DFT results

crystal, space group, case, method, remark, result, measured
tetragonal calcium lead sulfide (CaPbS2), P4/mmm, -, DFT-PBE, doubtful, mean electronic relative permittivity 10.50; long-wavelength refractive index (mean over directions) 3.240, -
trigonal copper indium gallium oxide (Cu3In2GaO6), P-3m1, -, DFT-PBEsol, -, elastic constant C33 385.1 GPa; elastic constant C44 20.82 GPa; Poisson's ratio (Hill average) 0.370; longitudinal speed of sound in a polycrystal 5.538 km/s; transverse speed of sound in a polycrystal 2.517 km/s; elastic Debye temperature 361.3 K, -
hexagonal Al5C3N, P63/mmc, +2% [0001] uniaxial strain, MS2, -, computed band gap 1.6 eV, "unstrained Al5C3N (alloy, P63/mmc): band gap = 2.2 eV"
trigonal Cd3Be3S5Se, P3m1, +2% [0001] uniaxial strain, DFT-PBEsol, -, volume 20 Å³/atom, -
tetragonal lead hafnium niobium oxide (Pb2HfNbO6), P4/mmm, -3% [100] uniaxial strain, DFT-r2SCAN, -, density of states within about 0.2 eV of the Fermi level 0.344 states/eV per atom, -
monoclinic Ge2Sb2Se2Te3, Cm, "(001) biaxial strain, ε = +1.2%", DFT-PBEsol, -, "energy relative to the unstrained cell 2.364 meV/atom; mean in-plane stress, positive in tension 1.193 GPa", -
monoclinic rubidium vanadium tungsten oxide (Rb2VW3O12), Cm, -, PBE+U, -, largest spin moment on one atom 0.980 μB, -
1T-PtSe2, P-3m1, -, optB88-vdW, doubtful: it relaxed to a cell whose proportions differ from the given one's by over 8%, volume 22 Å³/atom, volume = 20.18 Å³/atom (diffraction)
HfPtS4, P2/m, "+1.6% biaxial strain in the (001) plane, other dimensions held", optB88-vdW, -, computed smallest direct gap 0.890 eV, -
vacancy-ordered double perovskite Cs2SnCl6, Fm-3m, -, r2SCAN+SOC, -, volume 32 Å³/atom, volume = 30.97 Å³/atom (diffraction)
orthorhombic tungsten titanium oxide (WTiO4), Cmmm, "(001) biaxial strain, ε = +0.75%", DFT-PBEsol, -, lattice constant a 6.677 Å; lattice constant b 6.909 Å; lattice constant c 2.819 Å; density 7.551 g/cm³; mean distance to the nearest neighbour 1.980 Å; shortest distance from Ti to its first shell of neighbours 1.968 Å, -
layered hexagonal AlN, P63/mmc, -, GW (G0W0@PBE), -, computed band gap 4.7 eV, "AlN (phase not stated): band gap = 5.9 eV (298 K, listed as indirect)"